Simulation summary

With WC, we obtain for BiCu2Tl (space group Pmmn) a V/N of 20.5 Å^3/atom.

With LDA+SOC, we obtain for InCuAuZr (space group F-43m) a V/N of 17.2 Å^3/atom.

Calculations on MoSc2N4 (space group Fddd) with PBEsol yield a V/N of 12.6 Å^3/atom.

Calculations on Heusler SnFeCo2 with SevenNet-0 (machine-learned potential) yield a V/N of 13.1 Å^3/atom.

With rSCAN, we obtain for AlTiSi (space group P3_212) a V/N of 15.2 Å^3/atom.

Calculations on HfNb2Mo3N6 (space group P312) with LDA yield a V/N of 10.2 Å^3/atom.

With HSE06, we obtain for Mo7Ta (space group P4/mmm) a V/N of 15.7 Å^3/atom.

Calculations on La2Zr2O5Te2 (space group I4/mmm) (at 12 GPa) with r2SCAN yield a V/N of 18.5 Å^3/atom.

Calculations on AuAgLa2 (space group Amm2) with BEEF-vdW yield a V/N of 29.1 Å^3/atom.

Calculations on Ga5Sb3Te3 (space group Pmm2) with PET-OMat-S (machine-learned potential) yield a V/N of 31.8 Å^3/atom.

Calculations on InSc2YN (space group P4/mmm) with r2SCAN yield a V/N of 19.3 Å^3/atom.

Calculations on ScSb2InO6 (space group R3) with PBEsol yield a V/N of 14.7 Å^3/atom.

With r2SCAN, we obtain for Ga2Al3CuO8 (space group Imm2) a V/N of 9.6 Å^3/atom.

With LDA, we obtain for SrBa3 (space group Pm-3m) a V/N of 52.7 Å^3/atom.

With r2SCAN, we obtain for palmierite (PbK2S2O8) a V/N of 14.0 Å^3/atom. Measurements on PbK2S2O8 (R-3m) find a volume of 14.00 Å³/atom (diffraction).

Calculations on BiCd2SbO6 (space group R-3) with PBEsol+U+D3(BJ) yield a V/N of 13.4 Å^3/atom.

Calculations on double perovskite ScBa2SbO6 with PET-OMAD-S (machine-learned potential) yield a V/N of 13.8 Å^3/atom.

With PBEsol, we obtain for Mo2RhPt (space group Pmmm) a V/N of 14.6 Å^3/atom.

With AM05, we obtain for OsSc2Mg3 (space group P4/mmm) a V/N of 20.6 Å^3/atom.

With BEEF-vdW, we obtain for Cu2BeCl4 (space group I-42m) a V/N of 21.5 Å^3/atom.

Calculations on WTeO6 (space group R-3) with r2SCAN yield a V/N of 12.2 Å^3/atom.

Calculations on Zr2TaNbGe2 (space group Immm) (-3% biaxial strain in the (001) plane) with HSE06 yield a V/N of 17.7 Å^3/atom.

With PET-OMAD-S (machine-learned potential), we obtain for Mg4SrBa (space group F-43m) a V/N of 31.6 Å^3/atom.

With PET-OMat-S (machine-learned potential), we obtain for HfCoNiIn (space group I-4m2) a V/N of 15.4 Å^3/atom.

Calculations on GaAuSe2 (space group P4_2/m) with r2SCAN yield a V/N of 30.8 Å^3/atom.

With SCAN, we obtain for CuNiCaSi2 (space group I-4m2) a V/N of 15.4 Å^3/atom.

Calculations on Al4GaAs3P2 (space group R3m) with PBEsol yield a V/N of 21.8 Å^3/atom.

Calculations on SnPtS2SeTe (space group Cm) with vdW-DF3-opt1 yield a V/N of 22.6 Å^3/atom.

Calculations on Tl2GaAl2N5 (space group I-4m2) with TM yield a V/N of 13.1 Å^3/atom.

With PET-OMat-S (machine-learned potential), we obtain for AlNb2N (space group P6_3/mmc) a V/N of 14.3 Å^3/atom.

With PET-OMat-S (machine-learned potential), we obtain for Ag2YCaGe2 (space group P-3m1) a V/N of 22.2 Å^3/atom.

Calculations on Hg4Cd2Te3SSe2 (space group P1) with Stillinger-Weber (force field) yield a V/N of 30.1 Å^3/atom.